Computed values

La3BeCrS7 (space group P63)
functional: DFT-r2SCAN
G: 32 GPa
modulus of elasticity: 82 GPa

monoclinic Zn2MnTa2O8 (space group C2/c, no. 15)
functional: DFT-r2SCAN
G: 52 GPa
modulus of elasticity: 140 GPa

sphalerite zinc telluride
functional: DFT-PBEsol
G: 24 GPa
modulus of elasticity: 63 GPa
experimental value: shear modulus 23.4 GPa, Young's modulus 61.1 GPa

orthorhombic Hf4Fe2In5 (space group Pbam, no. 55)
functional: DFT-r2SCAN
G: 49 GPa
modulus of elasticity: 127 GPa

orthorhombic K2CuP (space group Cmcm, no. 63)
functional: r2SCAN+rVV10
G: 13 GPa
modulus of elasticity: 34 GPa

rhombohedral Ti2Cr2C3 (space group R-3m, no. 166)
functional: DFT-r2SCAN
G: 85 GPa
modulus of elasticity: 217 GPa

cubic cesium lead fluoride
functional: r2SCAN+rVV10
G: 19 GPa
modulus of elasticity: 49 GPa

tetragonal trimolybdenum silicide (Mo3Si) (space group P4_2/nbc, no. 133)
functional: DFT-r2SCAN
G: 118 GPa
modulus of elasticity: 307 GPa
experimental value: Mo3Si (Pm-3n): Young's modulus 294.2 GPa (293 K)